Calculated properties

rev-vdW-DF2 gives rhombohedral PbSi4CGe4 [R3m] (2 GPa) a density of states N(E) averaged over approximately EF ± 0.2 eV of 0.235 states/eV per atom.

r2SCAN gives monoclinic Ni3CoSi8 [C2/m] (under uniaxial strain of +1% in the [010] direction) a density of states N(E) averaged over approximately EF ± 0.4 eV of 0.185 states/eV per atom.

GW (G₀W₀@PBE) predicts that trigonal Al2YLaO6 [P-3m1] has a theoretical energy band gap of 5.24 eV.

PBE gives tetragonal NbGaPb2O6 [P4/mmm] a directionally averaged hole effective mass (harmonic mean) of 0.473 m_0.

When Ni6BSi2 (P-62m) is measured, the volume is 10.38 Å³/atom (diffraction). PET-OMAD-S (machine-learned potential) predicts that hexagonal Ni6BSi2 [P-62m] has an atomic volume of 10.0 Å^3/atom.

PBEsol gives trigonal ordered Ga0.5Al0.5P0.5Sb0.5 [P3m1] an a-axis length of 4.088 angstrom, a unit-cell parameter c of 6.776 angstrom, a calculated density of 4.224 g/cc, an average distance from each atom to its closest neighbor of 2.450 angstrom, a minimum first-shell distance around Sb of 2.588 angstrom and a longest Sb–neighbour distance in the first coordination sphere of 2.641 angstrom.

PBE+D3 gives monoclinic Al2In4N3Sb3 [Cm] a density of states N(E) averaged over approximately EF ± 0.4 eV of 0.200 states/eV per atom.

PBE predicts that In2Ga2AlAs5 [R3m] (+2% uniaxial strain along [1-100]) has a mean ε_trans of -0.467 %.